crystal  symmetry  functional  volume per atom [Å³ per atom]  expt.
orthorhombic Y2BiPuO8  Cmmm, #65  r2SCAN+U  14.5  -
FrGdCdSe3  Cmcm  r2SCAN+rVV10  32.2  -
orthorhombic CsHgZnF6  Imma, #74  r2SCAN meta-GGA  17.5  -
cubic NiGaSb  F-43m, #216  r2SCAN meta-GGA  17.6  -
half-Heusler LuPtSb  -  r2SCAN meta-GGA  22.8  -
orthorhombic La3Si2  Immm, #71  r2SCAN meta-GGA  28.0  -
tetragonal Ta4Nb3Ru  P4/mmm, #123  r2SCAN meta-GGA  17.4  -
rhombohedral MgAlC  R-3m, #166  r2SCAN+rVV10  13.6  -
monoclinic BaCeBeSe4  P2_1/m, #11  r2SCAN+rVV10  25.8  -
monoclinic Sr3Mg7Au4  C2/m, #12  r2SCAN meta-GGA  24.5  -
orthorhombic Ba5Sr3  Pmm2, #25  r2SCAN meta-GGA  62.8  -
trigonal Cs3Ca2PbI9  P-3m1, #164  r2SCAN+rVV10  47.0  -
monoclinic CaNiNpO6  C2/c, #15  r2SCAN+U  13.2  -
monoclinic La2In3Ge2  C2/m, #12  r2SCAN meta-GGA  25.6  -
rhombohedral Ca2LaUS6  R3, #146  r2SCAN+rVV10  26.5  -
CaFeO(AsO4)  P212121  r2SCAN+U  12.6  -
cubic Lu4Rh7Ge6  Im-3m, #229  r2SCAN meta-GGA  16.6  volume 16.48 Å³/atom (diffraction)
rhombohedral KAg2IrCl6  R-3, #148  r2SCAN+rVV10  25.9  -
orthorhombic Sc4In3Sn  Pmm2, #25  r2SCAN meta-GGA  24.1  -
K2PaTe3O12  R-3m  r2SCAN meta-GGA  16.5  -
tetragonal SrAu2GaAl  P4/nmm, #129  r2SCAN meta-GGA  21.3  -
tetragonal Y3ZrZn2  P4/mmm, #123  r2SCAN meta-GGA  24.4  -
Ac3Al4Sn2  C2/m  r2SCAN meta-GGA  28.7  -
CsK2ScF6  P21/c  r2SCAN meta-GGA  19.2  -
cubic WFeSi  F-43m, #216  r2SCAN meta-GGA  13.9  -
rhombohedral lithium indium diselenide  R-3m, #166  r2SCAN meta-GGA  21.7  -
monoclinic NaHg2F6  C2/m, #12  r2SCAN+rVV10  16.0  -
monoclinic Ba8Au2Ge  Cm, #8  r2SCAN meta-GGA  48.2  -
monoclinic AgCuBr2  Cm, #8  r2SCAN+rVV10  25.5  -
LaYIrZn  F-43m  r2SCAN meta-GGA  22.7  -
monoclinic KTl2NpBr6  P2_1/c, #14  r2SCAN+rVV10  35.4  -
hexagonal Y6RuTe2  P-62m, #189  r2SCAN+rVV10  26.6  -